Formula, Symmetry, System, Theory, Remark, Result, measured
Sn2Ge5Si, Pm, +3% uniaxial strain along [100], DFT (PBEsol), -, lattice parameter a 7.394 Å; lattice constant b 4.096 Å; c 13.53 Å; theoretical density 5.096 g/cm^3; average nearest-neighbor distance 2.504 Å; shortest center-to-vertex distance in the Ge coordination polyhedron 2.451 Å, -
ReNbS2Te2, -, "sheet, +2.4% biaxial strain in its plane", DFT (PBE), doubtful, E_vac − E_CBM 3.77 eV, -
LiBeAs, P4/nmm, uniaxially strained by -1% along [100], WC, -, atomic volume 14.1 Å^3/atom, unstrained LiBeAs (P4/nmm): volume = 14.57 Å³/atom (diffraction)
TiPtSe₄, P3̄m1, -, DFT-LDA, -, electronic DOS in a window of about ±0.2 eV centered on the Fermi energy 0.292 states/eV per atom, -
hexagonal germanium dioxide, -, under biaxial strain of +2% in the (0001) plane, HSE06@PBE, -, "calculated direct gap Eg,dir 5.330 eV", "unstrained GeO2 (hexagonal, quartz type, P3121): band gap = 6.6 eV"
ordered Hf₀.₅Zr₀.₅VS₄, P2/m, -, PBE+D3(BJ), -, magnetic moment per atom 0.17 Bohr magnetons per atom, -
monoclinic indium monoselenide, C2/m, -, DFT-LDA, -, "calculated direct gap Eg,dir 0.884 eV", "InSe (rhombohedral, R3m): smallest direct gap = 1.35 eV"
hexagonal boron nitride, -, -, r²SCAN+rVV10, doubtful: it includes the strain energy of another functional's geometry, formation energy -1.45 eV/atom, "formation enthalpy = -254.4 kJ/mol (hexagonal, 298 K)"